Crystal	Space group	lab value	Theory	Result
tetragonal Sc$_5$Co$_2$Ge	I4/mcm, no. 140	-	r2SCAN	largest local spin moment inside an integration sphere 0.99 μB; energy difference E$_{non}$-AM − E$_{AM}$ between the most stable non-altermagnetic and altermagnetic orders -22 meV per magnetic atom
orthorhombic Co$_2$Rh$_3$	Immm, no. 71	-	r2SCAN	largest local spin moment inside an integration sphere 2.15 μB
BaFe2Ga9	P6/mmm	-	r2SCAN	largest local spin moment inside an integration sphere 1.38 μB
ScCrRh4In2	P4/mmm	-	r2SCAN	largest local spin moment inside an integration sphere 3.21 μB
tetragonal MnNiIr$_2$	I$\bar{4}$m2, no. 119	-	r2SCAN	largest local spin moment inside an integration sphere 3.48 μB
orthorhombic MnTaO$_5$	Pnma, no. 62	-	r²SCAN+U	largest local spin moment inside an integration sphere 1.44 μB; energy difference E$_{non}$-AM − E$_{AM}$ between the most stable non-altermagnetic and altermagnetic orders -9.5 meV per magnetic atom
rhombohedral Zn$_2$InCr$_3$S$_8$	R$\bar{3}$m, no. 166	-	r2SCAN	largest local spin moment inside an integration sphere 2.77 μB
Ca2NiCoN2	Pmmm	-	r2SCAN	largest local spin moment inside an integration sphere 1.38 μB
tetragonal Mg$_2$RhPd$_9$	P4/mmm, no. 123	-	r2SCAN	largest local spin moment inside an integration sphere 1.04 μB
rhombohedral CaBi$_2$MnO$_6$	R3, no. 146	-	r²SCAN+U	largest local spin moment inside an integration sphere 2.63 μB
LiCa3OsO6	R-3c	ordered moment = 2.2 μB (for Os, neutron powder diffraction)	r2SCAN	largest local spin moment inside an integration sphere 1.32 μB; mean spin-splitting energy over the uppermost 1 eV of the occupied bands 0.006 eV; mean spin-splitting energy over the first 1 eV of the unoccupied bands 0.006 eV; energy difference E$_{non}$-AM − E$_{AM}$ between the most stable non-altermagnetic and altermagnetic orders 14 meV per magnetic atom
monoclinic AgMn(PO$_4$)$_2$	C2/m, no. 12	-	r²SCAN+U	largest local spin moment inside an integration sphere 2.60 μB